Calculated properties

At the PET-MAD-S 1.6+D3(BJ) (machine-learned potential) level, AgNO2 (Imm2) (+2.4% uniaxial strain along [100]) shows a lowest q = 0 optical phonon frequency ν$_{opt}$ (minus sign if imaginary) of 55.82 1/cm.
At the hybrid DFT (HSE06) level, Zn$_{2}$MgO$_{3}$ (#119) (-1.2% biaxial strain in the (001) plane) shows a calculated band-gap energy of 3.17 eV. As measured, Zn2MgO3 (alloy, P63mc) has a band gap of 3.99 eV (film, optical transmission).